DFT results

rock-salt TaC [Fm-3m]
functional: LDA
density of states at the Fermi level: 0.318 states/eV per atom
average electron speed at the Fermi level: 9.664 10⁵ m/s

hexagonal NiAg [P-6m2]
functional: LDA
density of states at the Fermi level: 0.883 states/eV per atom
average electron speed at the Fermi level: 3.455 10⁵ m/s
shear modulus (VRH average): 59.31 GPa
modulus of elasticity (Hill average): 160.4 GPa
elastic constant C<sub>11</sub>: 278.7 GPa
elastic constant C<sub>12</sub>: 156.7 GPa

RuPO3, sheet
functional: PBEsol
density of states at the Fermi level: 0.240 states/eV per atom
largest atomic spin magnetic moment: 0.684 μB

MnFeBr4, sheet, +4% uniaxial strain in its plane, at right angles to a shortest lattice vector
functional: RPBE
density of states at the Fermi level: 0.839 states/eV per atom
spin polarization ratio near the Fermi energy: -100 %
largest atomic spin magnetic moment: 4.366 μB

orthorhombic Ni [Cmcm]
functional: PBEsol
density of states at the Fermi level: 1.677 states/eV per atom
average electron speed at the Fermi level: 2.231 10⁵ m/s
spin polarization ratio near the Fermi energy: -77.85 %
largest atomic spin magnetic moment: 0.638 μB
energy relative to the face-centred cubic (fcc) structure: 223.3 meV atom⁻¹
expt.: Ni (Fm-3m): ordered moment = 0.62 μB (for Ni, neutron scattering)

orthorhombic WTiO<sub>4</sub> [Cmmm], +2% (010) biaxial strain, out-of-plane dimension fixed
functional: revPBE
density of states at the Fermi level: 0.717 states/eV per atom
strain energy E<sub>s</sub>: 17.01 meV atom⁻¹
direction-averaged in-plane stress σ<sub>ip</sub> (positive for tension): 10.77 GPa

AlB2-type MgB<sub>2</sub>
functional: r²SCAN
density of states at the Fermi level: 0.221 states/eV per atom
average electron speed at the Fermi level: 8.737 10⁵ m/s

orthorhombic Ti<sub>2</sub>S<sub>3</sub>O [Amm2], uniaxial strain ∥ [010]: +0.8%
functional: LDA
density of states at the Fermi level: 0.074 states/eV per atom
σ (uniaxial, tension positive): 1.804 GPa